Calculations on NaSbO2(OH)2 in #15 with r2SCAN+rVV10 yield a volume per atom of 10.8 A^3/atom.

With r²SCAN, we obtain for NaDyMgSe3 in #14 a volume per atom of 24.0 A^3/atom.

Calculations on Cu16ZnGa6ZrB8S32 in #81 with r2SCANh yield a volume per atom of 16.4 A^3/atom.

Calculations on K3AsO3 in #198 with r2SCAN+rVV10 yield a volume per atom of 18.8 A^3/atom.

With r²SCAN, we obtain for Au2Ti8N9 in P-3m1 a volume per atom of 10.6 A^3/atom.

Calculations on La3Co in #62 with r²SCAN yield a volume per atom of 29.9 A^3/atom.

Calculations on CaMgTe2 in #166 with r2SCAN+rVV10 yield a volume per atom of 28.9 A^3/atom.

Calculations on TlO(OH) in Cmc21 with r2SCAN+rVV10 yield a volume per atom of 12.2 A^3/atom.

With r2SCAN+rVV10, we obtain for CrSiTeO8 in #2 a volume per atom of 13.7 A^3/atom.

Calculations on KSc21Te32 in #10 with r2SCAN+rVV10 yield a volume per atom of 31.3 A^3/atom.

Calculations on Tl2NpO4 in #139 with r²SCAN yield a volume per atom of 18.6 A^3/atom.

Calculations on TlCa5Co2(SeO3)8 in C2 with r2SCAN+U yield a volume per atom of 16.3 A^3/atom.

With r²SCAN, we obtain for Os2Ga5Si in #35 a volume per atom of 17.5 A^3/atom.

Calculations on rhombohedral barium cerate in #167 with r2SCAN+U yield a volume per atom of 17.2 A^3/atom. As measured, it has a volume of 17.32 Å³/atom (diffraction).

With r²SCAN, we obtain for Cu5Sn4 in C2/m a volume per atom of 17.5 A^3/atom.

With r2SCAN+U, we obtain for SrCa3Mn8O16 in #31 a volume per atom of 11.1 A^3/atom.

Calculations on MnCo4Al5 in #166 with r²SCAN yield a volume per atom of 11.9 A^3/atom.

Calculations on InAl3P4 in #186 with r²SCAN yield a volume per atom of 21.7 A^3/atom.

Calculations on LiWN2 in #194 with r²SCAN yield a volume per atom of 9.6 A^3/atom.

With HSE06+D3, we obtain for BiInF8 in #2 a volume per atom of 15.9 A^3/atom.

Calculations on ScPt4Zn11 in P4/mmm with GGA-PBEsol yield a volume per atom of 14.2 A^3/atom.

Calculations on NaLiCa2Mn2V4(PO4)6 in #12 with r2SCAN+U yield a volume per atom of 11.8 A^3/atom.

Calculations on Zr35WReAl17C18 in #156 with r²SCAN yield a volume per atom of 17.1 A^3/atom.

Calculations on Th4Si3Bi in R-3m with r2SCAN+rVV10 yield a volume per atom of 29.0 A^3/atom.

Calculations on CuMg23Cd7GaO32 in Cm with r2SCANh yield a volume per atom of 12.7 A^3/atom.

With r²SCAN, we obtain for Sc4Sn2N3 in #164 a volume per atom of 15.6 A^3/atom.

Calculations on BiZn6IO8F8 in P2/m with r2SCAN+rVV10 yield a volume per atom of 11.5 A^3/atom.

With r²SCAN, we obtain for Sr2Bi3FeO12 in C2/m a volume per atom of 15.1 A^3/atom.

Calculations on NbAsO4 in P21/c with r²SCAN yield a volume per atom of 13.6 A^3/atom.

With r²SCAN, we obtain for CsSr3Ge4 in #59 a volume per atom of 31.4 A^3/atom.

With r²SCAN, we obtain for Ta3NbC in #12 a volume per atom of 15.6 A^3/atom.

With HSE06+D3, we obtain for PbF3 in P21/m a volume per atom of 14.1 A^3/atom.